Computed values

At the DFT (PBEsol) level, a neutral Al vacancy in CoAl [R-3m] (32-atom cell) (remark: doubtful) shows a total magnetic moment per cell of 11.61 μB.
According to DFT (PBEsol), the (11-20) surface of Cd₂SSe [P3m1] (film thickness 8.4 Å) has a CBM depth below vacuum of 4.27 eV.
According to PBE+U, the (100) surface of CdZn₂S₃ [I-4m2] (film thickness 7.9 Å) has a CBM depth below vacuum of 3.96 eV.
According to r2SCAN meta-GGA, Nb substituting for Ta in TiTaSi2 [P-6m2] (1 in 9) has a c-axis length of 8.268 Å, an average bond length at the dopant site (12 nearest neighbors) of 2.814 Å and a lattice volume change on a per-atom basis of 0.093 %.
At the PET-OMat-S (machine-learned potential) level, PbSi₂C₃ [Imm2] shows a formation energy of 0.38 eV/atom.
At the DFT (PBEsol) level, diindium pentatelluride [I4/m] shows a bulk modulus B0 of 20 GPa.
According to DFT (PBE), CuAg₃O₂ [R-3m] has a bulk modulus B0 of 74 GPa.
At the DFT-LDA level, Fe₃WCo₂Ni₂ [Cmm2] shows an atomic volume of 10.7 Å^3/atom.
According to r2SCAN meta-GGA, the (110) surface of LaSO [Cmce] (film thickness 8.0 Å) has an E_vac − E_VBM of 3.94 eV.
According to DFT (PBEsol), Cu₂TeSe [P3m1] has a mass per unit volume of 6.459 g/cm^3, a mean NN distance of 2.413 Å, a unit cell dimension a of 4.054 Å, a c-axis length of 18.08 Å and a mean separation ⟨d⟩ between tellurium and its 4 closest neighbors of 2.552 Å.
At the DFT-LDA level, the (010) surface of SrCaH₄ [Pmc2₁] (film thickness 20.8 Å) (remark: doubtful: it includes the strain energy of another functional's geometry) shows a surface energy per unit area of 0.80 J m-2.
At the r2SCAN+D3(BJ)-ATM level, NbWS2Se2 [Cm] shows an average DOS within approximately ±0.2 eV of the Fermi level of 0.454 states/eV per atom.
According to LDA (VWN), Sc2AgAl [Fm-3m] (remark: doubtful) has an average DOS within approximately ±0.4 eV of the Fermi level of 0.862 states/eV per atom.
According to r2SCAN meta-GGA, the (100) surface of In₂BAs₃ [Imm2] (film thickness 7.8 Å) has an E_vac − E_VBM of 5.01 eV.
According to DFT (PBEsol), the (010) surface of Ni₂SiGe [Pmc2₁] (film thickness 5.6 Å) has a surface energy per unit area of 2.23 J m-2.
At the LDA (VWN) level, a freestanding sheet of alpha-germanium(II) selenide [Pnma] (N = 3 layers) shows a calculated band gap Eg of 0.85 eV. In the lab, GeSe (Pnma) shows a band gap of 1.26 eV (nanostructure, 4 layers, diffuse reflectance).